DFT (PBEsol) predicts that BaAg2 (Cmmm) has a transverse elastic wave velocity in the polycrystal of 1.689 km/s and a Debye temperature from elastic wave velocities of 183.4 K.
MACE-MPA-0 (machine-learned potential) predicts that cubic Ge4Te3Se (Pm-3m) has a ΔEf of -0.11 eV per atom.
rVV10 predicts that tetragonal V5MnFe4 (P4/mmm) has a lowest zone-center optical phonon frequency (negative if imaginary) of 74.49 cm⁻¹.
Experimentally, AgSbS2 (miargyrite, C2/c) has a density of 5.29 g/cm³ (X-ray density from unit cell). hybrid DFT (HSE06) predicts that AgSbS2 (Pnma) has a unit-cell parameter a of 6.292 Å, a unit-cell edge length b of 3.882 Å, a c lattice constant of 15.68 Å, a volumetric mass density of 5.096 g cm⁻³, a mean nearest-neighbour distance of 2.488 Å and a min. Ag–1NN distance of 2.553 Å.
Experimentally, unstrained CsHgNO3Cl2 (P63/mmc) has a band gap of 3.1 eV. LAK predicts that hexagonal CsHgNO3Cl2 (P63/mmc) ((10-10) biaxial strain, ε = +1%) has a calculated band gap of 3.56 eV.
DFT-LDA gives Fe7Co (I4/mmm) a ΔEf of 0.01 eV per atom.
DFT (PBEsol) predicts that Pt2ZnGa2 (P-3m1) (remark: without LO-TO splitting) has a maximum zone-center phonon frequency (no LO-TO splitting) of 224 cm⁻¹.
In the lab, unstrained NbTe4 (P4/mcc) shows a volume of 28.88 Å³/atom (diffraction). N12 gives tetragonal niobium tetratelluride (P4/mcc) ((100) biaxial strain, ε = -0.75%) an atomic volume of 28.0 Å3/atom.
PET-OMat-S (machine-learned potential) predicts that monoclinic KCoSe2 (C2/c) (remark: not the ground state; without LO-TO splitting) has a maximum zone-center phonon frequency (no LO-TO splitting) of 298 cm⁻¹.
hybrid DFT (HSE06) gives 1T-PdSe2 (P-3m1) (+2% uniaxial strain along [1-100]) an electronic density of states near the Fermi level (within about 0.2 eV) of 0.294 states/eV per atom, an average Fermi velocity of 5.178 10⁵ m/s, an energy difference ΔE with respect to the unstrained lattice of 2.350 meV per atom and a uniaxial stress σ (positive in tension) of 1.873 GPa.
PET-OMAD-S (machine-learned potential) predicts that trigonal InGaP2 (P3m1) ((0001) biaxial strain, ε = -4.5%) has an energy difference ΔE with respect to the unstrained lattice of 46.01 meV per atom and an average in-plane stress (tensile positive) of -7.622 GPa.
PBEsol+D3(BJ) predicts that monoclinic oxygen (C2/m) (at p = 3 GPa) has an atomic volume of 9.9 Å3/atom.